First-principles data

1. TbInO3 in P63cm: rev-vdW-DF2 volume 14 Å³ per atom [lab value: volume 14.14 Å³/atom (273 K, diffraction)]
2. Sc₅Ga₃ in P6₃/mcm: vdW-DF-cx volume 20 Å³ per atom
3. KGaSnSe₄ in I222: r²SCAN0 volume 32 Å³ per atom
4. gamma'-molybdenum monocarbide: DFT (PBE) volume 10 Å³ per atom